Simulation summary

crystal  space group  case  theory  result  observed
La2CoPtC  P4/mmm  on the lattice of La2CoAuC  r²SCAN  elastic-constant Debye temperature T$_D$ 242.2 K  -
Zr2CrAg  P4/mmm  on the lattice of Zr2MoAg  N12  DOS within ~0.2 eV of E$_F$ 1.090 states/eV per atom; ⟨v$_F$⟩ 2.840 10⁵ m/s  -
AlKTe$_2$  #15  -  PBEsol+D3  computed band-gap energy 2.16 eV  -
CsCl-type NpAs  Pm-3m  -  GGA-PBEsol  V/N 20.2 Å3/atom  NpAs (Fm-3m): volume 24.67 Å³/atom (diffraction)